Computed values

DFT (r2SCAN) run on chalcopyrite BeSnAs₂ finished: shear modulus = 47 GPa, Young's modulus = 114 GPa
r2SCAN+rVV10 run on cubic Ag1 Sb1 Y1 in No. 216 finished: bulk modulus = 75 GPa
DD-r2SCANH with spin-orbit coupling run on monoclinic Cu2 S3 Se1 Si1 Zn1 in No. 7 finished: excess of the least direct gap over the band gap by DD-r2SCANH = 0.00 eV
DFT (r2SCAN) run on orthorhombic Al9 Ir3 Pr2 in No. 63 finished: formation energy = -0.90 eV per atom
r2SCAN+rVV10 run on rhombohedral Ga1 Ge2 Na6 in No. 166 finished: shear modulus = 10 GPa, Young's modulus = 26 GPa
r2SCANh run on rhombohedral Cu1 Er1 O2 in No. 166 (remark: 4f levels left out) finished: calculated band gap = 3.68 eV
hybrid DFT (HSE06) run on tetragonal Ag2 Be1 Si1 Te4 in No. 121 finished: calculated least direct gap = 0.92 eV
hybrid DFT (HSE06) run on β-Sr2SiO4 in P21/c finished: electronic permittivity = 2.96, lowest optical vibration at Γ = 69 cm⁻¹, highest vibration at Γ, with the longitudinal shift = 1032 cm⁻¹
DFT (r2SCAN) run on Nb5Ge3 in I4/mcm finished: width of the hyperbolic range of photon energy = 0.00 eV, chroma C* = 3, lightness L* = 78, redness a* = 1, yellowness b* = 3, least plasma energy over polarisations = 2.83 eV
DFT (r2SCAN) run on trigonal Ga2 S3 in No. 164 finished: electron-phonon coupling λ with 0.1 electrons per atom in r2SCAN = 0.45, logarithmic mean energy of the phonons that couple with 0.1 electrons per atom in r2SCAN = 15.2 meV, superconducting temperature by anisotropic theory with 0.1 electrons per atom in r2SCAN = 1.2 K, superconducting temperature with 0.1 electrons per atom in r2SCAN = 1.1 K
r2SCAN+rVV10 run on KTlCl4 in I41/a finished: formation energy = -1.42 eV per atom
DFT (r2SCAN) run on orthorhombic Al6 Cu6 Hf1 in No. 71 finished: magnetic moment = 0.00 μB per atom
DFT (r2SCAN) run on tetragonal Ga1 Zr2 in No. 140, (211) facet finished: work function = 4.05 eV
DFT (r2SCAN) run on tetragonal C4 Nb4 Ti1 in No. 87 (remark: the magnetic order is undecided) finished: largest atomic moment = 0.15 μB, magnetisation = 0.00 T, size of the spin polarisation at Fermi level = 0.00 %, lead of parallel spins over the best other order = -2 meV per magnetic atom
hybrid DFT (HSE06) run on C4H6N10 in P21/c finished: calculated band gap = 5.35 eV
r2SCAN+rVV10 run on La(CN2)Cl in P21/m finished: largest acousto-optic figure of merit for longitudinal sound = 3.46 10⁻¹⁵ s³/kg, largest Brillouin figure n⁷p²/ρv = 301.2 10⁻⁹ m² s/kg, change of the mean refractive index with pressure = 6.28 10⁻³ per GPa, largest stress-optic coefficient = 7.50 per TPa
DFT (r2SCAN) run on elpasolite Cs2KInF6 in Fm-3m finished: bulk modulus = 37 GPa
DFT-PBEsol run on monoclinic Ba8 Ga1 In2 in No. 12 finished: volume = 42.2 Å³ per atom
DFT (r2SCAN) run on rhombohedral Hf4 N3 in No. 160 finished: spin polarisation of the current, negative for the minority spin = -28 %, lowest plasma frequency of any direction = 2.09 eV, highest plasma frequency of any direction = 2.28 eV, resistivity times mean free path = 30.0 10⁻¹⁶ Ω m², resistivity times mean free path, along the best axis = 28.7 10⁻¹⁶ Ω m², resistivity times mean free path, along the worst axis = 30.7 10⁻¹⁶ Ω m²
hybrid DFT (HSE06) run on tetragonal Mg2 N4 Si1 Sn1 in No. 121 finished: calculated band gap = 2.70 eV
r2SCAN+rVV10 run on monoclinic Se2 Ta2 Te1 in No. 11, (10-1) facet finished: work function = 4.53 eV
hybrid DFT (HSE06) run on perovskite RbMnF₃ in No. 221 finished: calculated least direct gap = 5.57 eV
DFT (r2SCAN) run on orthorhombic Bi2 Sc3 Se1 in No. 71 finished: magnetic moment = 0.00 μB per atom
DD-RSH-CAM with spin-orbit coupling run on powellite (CaMoO₄) finished: calculated band gap = 6.42 eV; vs experimental value: band gap 4.5 eV (tetragonal scheelite, single crystal, optical absorption)